FeCoB2 in Pmc21, (010) surface, 11.7 Å film; PET-OMat-S (machine-learned potential); E_surf: 2.94 J/m2
HfTiGe2 in Amm2; PET-OMat-S (machine-learned potential); ΔEf: -0.47 eV/atom
tetrataenite (FeNi), (1 1 0) surface, 8.7 Å thick; PET-OMat-S (machine-learned potential); E_surf: 2.48 J/m2
ordered Hf0.5Ti0.5O2 in Pmn2_1; HSEsol; calculated lowest direct bandgap: 5.055 eV
AlN in F-43m, (1 1 0) surface, 6.2 Å thick; HSE06@PBE; calculated lowest direct bandgap: 3.986 eV; vs experiment: AlN (F-43m): smallest direct gap 5.93 eV (film, spectroscopic ellipsometry)
MgBe2As2 in P-3m1, (11-20) surface, 11.3 Å film; r²SCAN; calculated Eg: 1.17 eV
ordered Ga0.5Al0.5Bi in P3m1; SevenNet-l3i5 (machine-learned potential); ΔEf: 0.05 eV/atom
CNTi2V2 in C2/m, (1 0 0) surface, 6.8 Å thick; GGA-PBEsol; magnetic moment per atom: 0.16 Bohr magnetons per atom